GGA-PBEsol run on Ga4P3As (P3m1), -0.5% biaxial strain in the (11-20) plane (remark: without LO-TO splitting) finished: highest Γ-point phonon frequency = 378 cm^-1
r2SCAN+D3(BJ)-ATM run on zinc-blende ZnSe (F-43m), -1.5% uniaxial strain along [001] (remark: without LO-TO splitting) finished: highest Γ-point phonon frequency = 210 cm^-1 [experiment: unstrained ZnSe (zinc blende, F-43m): highest zone-centre phonon = 205 cm⁻¹ (powder, 300 K, Raman scattering)]
PET-MAD-S 1.6 (machine-learned potential) run on Au4 Pd1 Y1 (F-43m) (remark: without LO-TO splitting) finished: highest Γ-point phonon frequency = 236 cm^-1
r²SCAN run on orthorhombic PtSi (remark: without LO-TO splitting) finished: highest Γ-point phonon frequency = 411 cm^-1
GGA-PBEsol run on Ga5N2AsSb2 (R3m) (remark: without LO-TO splitting) finished: highest Γ-point phonon frequency = 609 cm^-1
r²SCAN run on As2 Ga5 P2 Sb1 (R3m), under 6 GPa pressure (remark: without LO-TO splitting) finished: highest Γ-point phonon frequency = 401 cm^-1
GGA-PBEsol run on Ag1 Al1 Mg1 (Cmcm) (remark: without LO-TO splitting) finished: highest Γ-point phonon frequency = 410 cm^-1
r2SCAN+D3(BJ) run on SrGeAs2O8 (C2/m), on the lattice of BaGeAs2O8 (remark: without LO-TO splitting) finished: highest Γ-point phonon frequency = 930 cm^-1
r²SCAN run on Nb1 Ni5 (F-43m) (remark: without LO-TO splitting) finished: highest Γ-point phonon frequency = 453 cm^-1
r²SCAN run on SrIrRhB2 (I-4m2) (remark: without LO-TO splitting) finished: highest Γ-point phonon frequency = 563 cm^-1
r²SCAN run on C7 Ge1 Si6 (I-4m2) (remark: without LO-TO splitting) finished: highest Γ-point phonon frequency = 951 cm^-1
MACE-MPA-0 (machine-learned potential) run on Fe4 Nb1 Ru1 (F-43m) (remark: without LO-TO splitting) finished: highest Γ-point phonon frequency = 249 cm^-1